DFT results

- delafossite silver indium oxide, (0001) plane strained biaxially by +2.4%: PBE+D3 theoretical smallest direct gap 1.081 eV [expt.: unstrained AgInO2 (3-layer polytype, R-3m): smallest direct gap = 3.0 eV (powder, diffuse reflectance)]
- barium silver sulfide (BaAg2S2) in P-3m1, no. 164: LDA theoretical smallest direct gap 0.754 eV